Calculated properties

Formula	Space group	Case	Theory	Remark	Result	lab value
(100)-oriented MnIr2Co surface	I-4m2, #119	3.6 Å thick film	DFT (PBEsol)	-	calculated E_gap 0.00 eV	-
Li2CaThTe4	P2/m, #10	neutral Cu interstitial, 32-site supercell, all Δμ = 0 relative to the elemental phases	DFT (r2SCAN)	-	formation enthalpy 1.01 eV	-
Cd2Al8Sb2AsP5Se2	Pm	-	hybrid DFT (HSE06)	-	enthalpy of formation -0.59 eV atom⁻¹	-
Zr8Cu2FeNi	P422, #89	-	DFT (PBEsol)	-	enthalpy of formation -0.18 eV atom⁻¹	-
MgCoZn12	C2/m, #12	-	HISS	-	electronic DOS in a window of about ±0.4 eV centered on the Fermi energy 0.194 states/eV per atom	-
V3W2Mo3	Immm	(100) surface, 6.1 Å film	vdW-DF3-opt2	doubtful: it includes the strain energy of another functional's geometry	surface energy σ 3.63 J m⁻²	-
InGa2Al3P6	P-4m2, #115	neutral Ga interstitial, 24 atoms/cell	DFT (PBEsol)	doubtful: the cell isn't fully relaxed	total spin moment m_s of the cell 0.000 μ_B; highest spin magnetic moment among all atomic sites 0.000 μ_B	-
MgScPdNi	F-43m, #216	neutral Sc on the Mg site, 32-site supercell, all Δμ = 0 relative to the elemental phases	AM05	doubtful: it includes the strain energy of another functional's geometry	formation enthalpy -0.50 eV	-
OsO2Cl2	-	I substituting for Cl in a sheet, 1 in 8	DFT (PBEsol)	-	electronic DOS in a window of about ±0.4 eV centered on the Fermi energy 0.694 states/eV per atom; spin polarization P close to the Fermi level -1.41 %	-
Cd3HgTe4	P-4m2	Se substituting for Te (next to 2 Cd and 2 Hg), 6.25% Se	r2SCANh	doubtful: differences from other cells or methods may come from unequal k-meshes, smearings or other settings	calculated largest energy gap near the Fermi level 1.088 eV; calculated HOMO-LUMO energy gap ΔE_HL 1.088 eV	Cd0.75Hg0.25Te (alloy, F-43m): optical gap 1.15 eV (film, electrodeposited as x = 0.72, annealed at 300 C with Hg loss, optical absorption)
MgZn3Ga2P2N8	P1, #1	-	DFT (r2SCAN)	-	effective mass of electrons 0.30 m_e	-
(11-20)-oriented KPrS2 surface	R-3m, #166	4.1 Å thick film	MS0	-	EA 3.37 eV	-
Y3Cu4Si2	C2/m, #12	-	PET-OMat-S (machine-learned potential)	-	enthalpy of formation -0.52 eV atom⁻¹	-
(111)-oriented antifluorite dipotassium polonide surface	-	14.3 Å thick film	DFT (r2SCAN)	-	surface energy σ 0.15 J m⁻²	-
(11-20)-oriented MgAs2O6 surface	P-31m, #162	9.6 Å thick film	HSEsol	-	EA 4.90 eV	-
Ca3AuIn3Ge2	P-62m	(10-10) surface, 12.7 Å film	DFT (PBEsol)	-	surface energy σ 0.87 J m⁻²	-
(100)-oriented Zr2PtGa2 surface	P4/mbm, #127	16.2 Å thick film	DFT (PBEsol)	-	workfunction 3.73 eV	-
SrThBr6	Pmma, #51	2D sheet, 2L	HSE06+D3(BJ)	-	ionisation energy 7.42 eV	-
(110)-oriented YScRhPt surface	P4mm, #99	9.4 Å thick film	HSE12s	doubtful	electronic DOS in a window of about ±0.2 eV centered on the Fermi energy 0.515 states/eV per atom	-
RuIr3	P4/mmm, #123	-	DFT (PBEsol)	-	electronic DOS in a window of about ±0.2 eV centered on the Fermi energy 0.900 states/eV per atom; average Fermi velocity 6.414 10⁵ m/s	-
PdNiSn2	P-3m1	(10-10) surface, 3.5 Å film	DFT (PBEsol)	-	calculated E_gap 0.00 eV	-
Sc3Si2	P4/mbm	Ni substituting for Si, 1 in 12	hybrid DFT (HSE06)	-	electronic DOS in a window of about ±0.4 eV centered on the Fermi energy 0.563 states/eV per atom	-
TaMo6	R-3m, #166	-	vdW-DF2	-	electronic DOS in a window of about ±0.2 eV centered on the Fermi energy 0.533 states/eV per atom	-
Co2VSi2	I4/mmm	-	HISS	-	calculated E_gap 0.00 eV	-
Mg2Zn3S5	I-4m2	(100) surface, 7.7 Å film	DFT (PBEsol)	-	surface energy σ 0.55 J m⁻²	-
ZrPtSSe3	Pm, #6	-	MS1	doubtful: it includes the strain energy of another functional's geometry	enthalpy of formation -0.86 eV atom⁻¹	-
PtCu3	Pm-3m, #221	Pt-site Re, 1 of 8 replaced	SG4	-	electronic DOS in a window of about ±0.4 eV centered on the Fermi energy 0.558 states/eV per atom	-
(10-10)-oriented strontium monotelluride surface	P63/mmc, #194	11.9 Å thick film	hybrid DFT (HSE06)	-	calculated lowest direct band-gap energy E_dir 2.615 eV	bulk SrTe (Fm-3m): smallest direct gap 3.6 eV (optical spectroscopy)
(311)-oriented L12 CrPt3 surface	Pm-3m, #221	5.8 Å thick film	HISS	-	calculated E_gap 0.00 eV	-
MgLa2Al	P4/mmm	-	DFT-LDA	-	electronic DOS in a window of about ±0.2 eV centered on the Fermi energy 0.948 states/eV per atom; average Fermi velocity 2.708 10⁵ m/s	-
CoCuInBi	Pmc21, #26	-	hybrid DFT (HSE06)	doubtful: it includes the strain energy of another functional's geometry	enthalpy of formation 0.35 eV atom⁻¹	-
Sc3SiSe	P21/m	-	hybrid DFT (HSE06)	-	calculated E_gap 0.00 eV	-